{"compound": "Nb2WMoS8", "space_group": "Cm", "system": "-2.4% biaxial strain in the (100) plane", "method": "PBE+D3(BJ)", "atomic volume [A^3/atom]": 17}
{"compound": "Pb3SSe2", "space_group": "#164", "method": "DFT-PBE", "atomic volume [A^3/atom]": 29}
{"compound": "TaW3", "space_group": "#225", "method": "MACE-MPA-0 (machine-learned potential)", "E_f [eV atom⁻¹]": -0.1}
{"compound": "InSc3O6", "space_group": "#6", "method": "DFT-PBE", "remark": "doubtful", "hole effective mass mh* harmonically averaged over directions [m₀]": 1.276}
{"compound": "ruthenium", "method": "rev-vdW-DF2", "atomic volume [A^3/atom]": 14, "experimental value": "volume 13.57 Å³/atom (diffraction)"}
{"compound": "BaPbH4", "space_group": "#187", "method": "WC", "D(E) averaged from about 0.2 eV below to about 0.2 eV above EF [states/eV per atom]": 0.050}
{"compound": "aluminum nitride", "space_group": "#194", "method": "r2SCAN+D3(BJ)", "G_VRH [GPa]": 203.3, "VRH Young's modulus [GPa]": 486.8, "relative energy vs. the wurtzite polymorph [meV per atom]": 324.9, "experimental value": "AlN (P63mc): shear modulus 137 GPa (ceramic, 298 K, hot-pressed); AlN (hexagonal, P63mc): Young's modulus 308 GPa (ceramic)"}
{"compound": "L21 CrRu2Si", "method": "DFT-PBEsol", "remark": "not the ground state", "computed band-gap energy [eV]": 0.0}
{"compound": "KSbN2O8", "space_group": "#148", "method": "r2SCAN+rVV10", "computed band-gap energy [eV]": 2.6}
{"compound": "HfZrTi2O8", "space_group": "#8", "system": "-3% strain applied along the [010] axis", "method": "hybrid DFT (HSE06)", "computed band-gap energy [eV]": 5.1}
{"compound": "V3Mn3Sn2", "space_group": "#6", "system": "uniaxial ε_[010] = +2%, ε⊥ = 0", "method": "MACE-MPA-0 (machine-learned potential)", "E_strain [meV per atom]": 3.303, "uniaxial stress (tension positive) [GPa]": 3.479}
{"compound": "Y2Sc5GaN8", "space_group": "#123", "system": "+2% (001) biaxial strain, out-of-plane dimension fixed", "method": "SevenNet-l3i5 (machine-learned potential)", "remark": "without LO-TO splitting", "highest phonon wavenumber at q = 0 (without LO–TO splitting) [1/cm]": 636}